Computed values

Task: estimate the DFT (PBEsol) result for Ti2PdZn in P4/mmm.
Answer: density of states within about 0.2 eV of the Fermi level 1.037 states/eV per atom and mean Fermi velocity 2.626 10⁵ m/s

Task: estimate the DFT (PBE) result for TaRhIr2 in P4/mmm (on the lattice of TaRhCo2).
Answer: density of states within about 0.2 eV of the Fermi level 0.310 states/eV per atom and mean Fermi velocity 7.521 10⁵ m/s

Task: estimate the DFT-LDA result for MgSc2Ga2 in P4/mbm (+0.5% biaxial strain in the (001) plane).
Answer: density of states within about 0.2 eV of the Fermi level 0.715 states/eV per atom

Task: estimate the PET-MAD-S 1.6 (machine-learned potential) result for tungsten triselenide in P-421m (remark: doubtful; without LO-TO splitting).
Answer: highest zone-center phonon frequency 357 cm-1

Q: What does DFT (PBEsol) give for Mo3CrN4 in P-3m1 (+1.6% uniaxial strain along [1-100], other dimensions held)?
A: The mean distance to the nearest neighbour is 2.115 Å, the shortest distance from N to its first shell of neighbours is 2.039 Å and the longest distance from N to its first shell of neighbours is 2.166 Å.

Q: What does r2SCAN meta-GGA give for Co4SiGe3 in R3?
A: The lowest optical phonon at the zone centre (negative if imaginary) is 156.3 cm⁻¹.

Q: What does PBE+D3(BJ) give for monoclinic indium(II) selenide in C2/m?
A: The volume is 25.7 Å³/atom.

When NiN6H12O4 (C2/m) is measured, a = 10.628, b = 6.887, c = 5.974 Å (single crystal, 295 K, single-crystal X-ray diffraction, on the paper's own axes) and the density is 1.82 g/cm³ (trans, monoclinic, 295 K).
Q: What does r2SCAN+rVV10 give for NiN6H12O4 in C2/m?
A: The lattice constant a is 10.46 Å, the lattice constant b is 6.580 Å, the lattice constant c is 5.758 Å, the density is 2.019 g/cm³, the mean distance to the nearest neighbour is 1.128 Å and the β of the conventional cell is 114.8 °.

Task: estimate the CHGNet 0.3.0 (machine-learned potential) result for a two-dimensional structure of tungsten(IV) telluride (-0.8% biaxial strain in its plane).
Answer: energy relative to the unstrained cell 1.016 meV/atom and mean in-plane stress, positive in tension -0.610 N/m

Task: estimate the DFT (PBE) result for B20 cobalt monosilicide (+1.5% biaxial strain in the (111) plane, other dimensions held).
Answer: energy relative to the unstrained cell 7.290 meV/atom and mean in-plane stress, positive in tension 7.130 GPa

Task: estimate the optB88-vdW result for Zn3TlPAs2 in P-6m2 (-1% biaxial strain in the (0001) plane).
Answer: density of states within about 0.2 eV of the Fermi level 0.413 states/eV per atom, energy relative to the unstrained cell 1.154 meV/atom and mean in-plane stress, positive in tension -1.243 GPa

As measured, MgF2 (P42/mnm) has a volume of 10.87 Å³/atom (diffraction).
Task: estimate the WC result for tetragonal magnesium difluoride.
Answer: volume 11.1 Å³/atom

Q: What does DFT (PBE) give for CsNaPb2Br6 in P4/mmm?
A: The hole mass (harmonic mean over directions) is 0.147 m_e.

Task: estimate the GFN1-xTB (tight binding) result for hcp iridium (-1% biaxial strain in the (0001) plane) (remark: without LO-TO splitting).
Answer: highest zone-center phonon frequency 102 cm-1

Task: estimate the r2SCAN meta-GGA result for a two-dimensional structure of Ga4SeS3 (+1.6% uniaxial strain in its plane, at right angles to a shortest lattice vector).
Answer: lattice constant a 3.632 Å, lattice constant b 6.405 Å, mean distance to the nearest neighbour 2.359 Å, height between the outermost atoms 4.679 Å, shortest distance from S to its first shell of neighbours 2.341 Å and longest distance from S to its first shell of neighbours 2.367 Å

Q: What does PET-OMat-S (machine-learned potential) give for FeCo2Ni in P2/m?
A: The formation energy is -0.01 eV/atom.

Q: What does SevenNet-0 (machine-learned potential) give for CoMnNi in P3m1?
A: The elastic constant C44 is 67.52 GPa, the Poisson's ratio (Hill average) is 0.338, the longitudinal speed of sound in a polycrystal is 6.022 km/s, the transverse speed of sound in a polycrystal is 2.979 km/s and the elastic Debye temperature is 449.9 K.

Task: estimate the WC result for NbWCo4 in F-43m.
Answer: density of states within about 0.2 eV of the Fermi level 1.705 states/eV per atom and largest spin moment on one atom 0.000 μB

Q: What does DFT-LDA give for fluoroperovskite TlCaF3?
A: The lowest optical phonon at the zone centre (negative if imaginary) is -68.67 cm⁻¹.

Q: What does MACE-MPA-0 (machine-learned potential) give for CaOsS3 in I4/mcm?
A: The volume is 19.0 Å³/atom.

Task: estimate the PET-OMAD-S (machine-learned potential) result for Ir2GaAs in P-6m2.
Answer: shear modulus (Hill average) 47.51 GPa, Young's modulus (Hill average) 131.7 GPa, elastic constant C11 213.0 GPa, elastic constant C12 183.8 GPa, elastic constant C13 145.1 GPa and elastic constant C33 399.9 GPa

Task: estimate the DFT (PBEsol) result for RbYCdN2 in Ima2.
Answer: formation energy -0.29 eV/atom

When YScO3 (perovskite, Pnma) is measured, the density is 4.931 g/cm³ (from unit-cell volume).
Task: estimate the DFT (PBE) result for yttrium orthoscandate in R-3c.
Answer: density 4.736 g/cm³, mean distance to the nearest neighbour 2.118 Å, lattice constant a 5.670 Å, lattice constant c 13.74 Å and mean distance from the Sc site to its 6 nearest neighbours 2.100 Å

Task: estimate the DFT (PBEsol) result for TiNb3Li4 in Im-3m (-1% biaxial strain in the (111) plane).
Answer: lattice constant a 6.163 Å, density 5.028 g/cm³, mean distance to the nearest neighbour 2.659 Å, shortest distance from Li to its first shell of neighbours 2.659 Å, longest distance from Li to its first shell of neighbours 2.699 Å and strain normal to the (111) plane 0.699 %

Q: What does rev-vdW-DF2 give for GePb2C2 in R3m (at 6 GPa)?
A: The density of states within about 0.2 eV of the Fermi level is 0.308 states/eV per atom.

Task: estimate the HSE06 hybrid DFT result for Mn2SeTe in P2/m.
Answer: net magnetic moment 0.00 μB/atom

Task: estimate the DFT (PBEsol) result for Hf2ZrTiO8 in P2/m.
Answer: shortest distance from Hf to its first shell of neighbours 2.059 Å and longest distance from Hf to its first shell of neighbours 2.081 Å

Task: estimate the rev-vdW-DF2 result for SiGeO4 in P-4m2.
Answer: density 4.060 g/cm³, mean distance to the nearest neighbour 1.722 Å, lattice constant a 2.939 Å, lattice constant c 7.798 Å and mean distance from the Si site to its 4 nearest neighbours 1.670 Å

Q: What does PBE+D3(BJ) give for a sheet of Bi3Sb3SeS2Te6 (-0.8% biaxial strain in its plane)?
A: The energy relative to the unstrained cell is 1.023 meV/atom and the mean in-plane stress, positive in tension is -0.672 N/m.

Q: What does DFT (PBE) give for In3NP2 in P3m1?
A: The calculated band gap is 0.00 eV.

Q: What does r2SCAN+D3(BJ) give for TiPt3SSe7 in Pm?
A: The volume is 21.4 Å³/atom.

Task: estimate the DFT (PBEsol) result for KCuVN2 in P-4m2 (+1% uniaxial strain along [110]).
Answer: mean transverse strain -0.120 %